First-principles data

formula, symmetry, system, experimental value, method, bulk modulus [GPa]
ScInAlN3, P3m1, -, -, DFT-PBEsol, 213
Cs2PtI6, Fm-3m, -, -, DFT-PBEsol, 11
Lu, P63/mmc, at 1.5 GPa, Lu (P63/mmc) at ambient pressure: bulk modulus 47.6 GPa (CRC handbook value), DFT-PBEsol, 56
scheelite-type CaMoO4, -, -, "bulk modulus 81.5 GPa (single crystal, 298 K, Reuss value from single-crystal elastic constants)", PET-OMAD-S (machine-learned potential), 81
wulfenite (PbMoO4), I41/a, -, "bulk modulus 64 GPa (scheelite type, high-pressure unit-cell compression)", DFT-PBEsol, 75
ZrHg3, Pm-3m, -, -, DFT-PBEsol, 103
ZnSiN2, R3m, -, -, revPBE+D3(BJ), 189
LuIn3, Pm-3m, -, -, DFT-PBEsol, 63
Ga2PAs, P3m1, -, -, PET-OMAD-S (machine-learned potential), 70
Ti2RuMo, P4/mmm, -, -, PET-OMAD-S (machine-learned potential), 185
LiCa3, Pm-3m, -, -, DFT-PBEsol, 16
WRuN, P4/nmm, -, -, PET-OMat-S (machine-learned potential), 325
AuCu3-type YSn3, Pm-3m, -, -, PET-MAD-S 1.6 (machine-learned potential), 56
Rb3KI4, Pm-3m, -, -, DFT-PBEsol, 11
NaZnAs, P4/nmm, -, -, PET-OMAD-S (machine-learned potential), 40
ZrTiGe, R3m, -, -, DFT-PBEsol, 104
WN, P63/mmc, -, "WN (P-6m2): bulk modulus 342 GPa (powder, hydrostatic volume compression)", DFT-PBEsol, 393
HgGa2, Fm-3m, -, -, DFT-PBE, 39
rock-salt CaS, Fm-3m, at 1 GPa, CaS (Fm-3m): bulk modulus 64 GPa (high-pressure equation of state), PET-OMAD-S (machine-learned potential), 62
B2 CaCd, -, -, -, MACE-MPA-0 (machine-learned potential), 27
ZrHf2C3, Immm, -, -, PET-OMAD-S (machine-learned potential), 224
WMo3N4, P-6m2, -, -, DFT (r2SCAN), 373
RhAl3, Pm-3m, -, -, DFT-PBEsol, 147
Pt, Fm-3m, -, bulk modulus 276 GPa (fcc), DFT-PBEsol, 288